Simulation summary

Q: What does r²SCAN give for PbCdRh (Pnma)?
A: The bulk modulus is 82 GPa.

Q: What does r²SCAN give for SnAgSc (P-62m)?
A: The crystal density is 7.05 g/cm³, the energy relative to competing phases is 8 meV/atom, the cohesive energy Ec is 3.88 eV/atom and the DOS(EF) is 0.18 per eV per atom.

Q: What does r²SCAN fit to orders, Monte Carlo give for KCrTe2 (Fd-3m) (transition: Curie)?
A: The TC (energy-mapping method) is 378 K.

Task: estimate the r²SCAN result for Mn2MgLiS4 (I-4).
Answer: formation energy -1.19 eV/atom

Task: estimate the GGA-PBE result for shandite-type SnInCo3S2.
Answer: formation energy -0.34 eV/atom

Task: estimate the PBEsol+DMFT at 600 K with a fixed double counting result for MnCoP (F-43m) (double counting: fixed, kelvin: 600).
Answer: relative DMFT spectral weight of the magnetic ions at the poorer gap edge (taken as 0 for no gap or a gap set by a wide band) 0.0 %

In experiments on Cs2O (hexagonal, R-3m), the formation enthalpy is -346 kJ/mol, or -1.195 eV/atom (298 K).
Task: estimate the r²SCAN result for cesium monoxide (P21/c).
Answer: formation energy -1.06 eV/atom

Q: What does r²SCAN give for titanium diarsenide (Pnma)?
A: The net magnetization is 0.00 μB/atom.

Task: estimate the r²SCAN+rVV10 result for Pd2BrCl3 (P1).
Answer: net magnetization 0.00 μB/atom

Q: What does r²SCAN+U give for Ni3AsO6 (P1)?
A: The theoretical bandgap is 0.64 eV.

Task: estimate the r²SCAN+U result for Fe9Co3O16 (P2).
Answer: splitting (bipolar) 0.00 eV

When TaCuS3 (Pnma) is measured, the volume is 19.80 Å³/atom (diffraction).
Task: estimate the r²SCAN+D4 result for TaCuS3 (Pnma).
Answer: cell volume per atom 19.6 A^3/atom